chalcopyrite CuGaS2 (I-42d): calculated and measured properties

### Volume
| source | value | notes |
|---|---|---|
| rVV10 | 19.46 Å³/atom | calculated |
| rSCAN | 18.73 Å³/atom | calculated |
| HSEsol | 18.31 Å³/atom | calculated |
| r²SCAN+D4 | 18.35 Å³/atom | calculated |
| DFT-HSE06 | 18.94 Å³/atom | calculated |
| PBEsol+D3(BJ) | 18.01 Å³/atom | calculated |
| DFT-r2SCAN | 18.59 Å³/atom | calculated |
| MS-PBEl | 18.92 Å³/atom | calculated |
| AM05 | 18.38 Å³/atom | calculated |
| PBE0 | 18.89 Å³/atom | calculated |
| DFT-PBE | 19.19 Å³/atom | calculated |
| PET-OMAD-S (machine-learned potential) | 18.27 Å³/atom | calculated |
| PBEsol, at 300 K with vibrations, on the crystal relaxed again in that | 18.45 Å³/atom | calculated |
| DFT (LDA) | 17.87 Å³/atom | calculated |
| expt. | 18.72 Å³/atom | diffraction |

### Lattice thermal conductivity at 300 K
| source | value | notes |
|---|---|---|
| Boltzmann equation in the hybrid HSE06 | 9.39 W/(m K) | calculated |
| PET-OMat-S (machine-learned potential) | 8.567 W/(m K) | calculated |
| DFT-PBEsol | 14.68 W/(m K) | calculated |
| Boltzmann equation in r²SCAN+rVV10 | 12.5 W/(m K) | calculated |
| Boltzmann equation in PBEsol | 14.81 W/(m K) | calculated |
| DFT-r2SCAN | 10.96 W/(m K) | calculated |
| Boltzmann equation in the hybrid HSE06, by the Boltzmann equation in HSE06 | 9.39 W/(m K) | calculated |
| Boltzmann equation in r²SCAN | 11.1 W/(m K) | calculated |
| expt. | 9.3 W/(m K) | thermal conductivity, 295 K |

### Electronic dielectric constant
| source | value | notes |
|---|---|---|
| DFT-PBE | 8.89 | calculated |
| PBE0 | 6.26 | calculated |
| revPBE+D3 | 8.25 | calculated |
| BLYP | 9.73 | calculated |
| r²SCAN+D3 | 7.39 | calculated |
| r²SCAN with independent particles and HSE06's gap, on the r²SCAN structure | 6.63 | calculated |
| DFT-HSE06 | 6.35 | calculated |
| DFT-PBEsol | 8.85 | calculated |
| r²SCAN shifted to the HSE06 gap | 6.63 | calculated |
| revPBE | 8.85 | calculated |
| DFT-r2SCAN | 7.41 | calculated |
| DFT (LDA) | 8.8 | calculated |
| RPBE | 8.84 | calculated |
| r²SCAN with independent particles and r²SCAN's gap, on the r²SCAN structure | 7.65 | calculated |
| expt. | 6.15 | chalcopyrite |

### Lattice constant c
| source | value | notes |
|---|---|---|
| DFT-PBEsol | 10.48 Å | calculated |
| r²SCAN0 | 10.47 Å | calculated |
| DFT-PBE | 10.63 Å | calculated |
| OFR2 | 10.49 Å | calculated |
| PBE+D3 | 10.51 Å | calculated |
| DFT-HSE06 | 10.53 Å | calculated |
| r²SCAN-L | 10.55 Å | calculated |
| vdW-DF2 | 10.92 Å | calculated |
| PBE0 | 10.53 Å | calculated |
| r²SCAN+D4 | 10.47 Å | calculated |
| rVV10 | 10.69 Å | calculated |
| RPBE | 10.75 Å | calculated |
| DFT-r2SCAN | 10.51 Å | calculated |
| DFT (LDA) | 10.38 Å | calculated |
| expt. | 10.49 Å | tetragonal |
| expt. | 10.46 Å | chalcopyrite, 298 K |
| expt. | 10.474 Å | chalcopyrite, 298 K |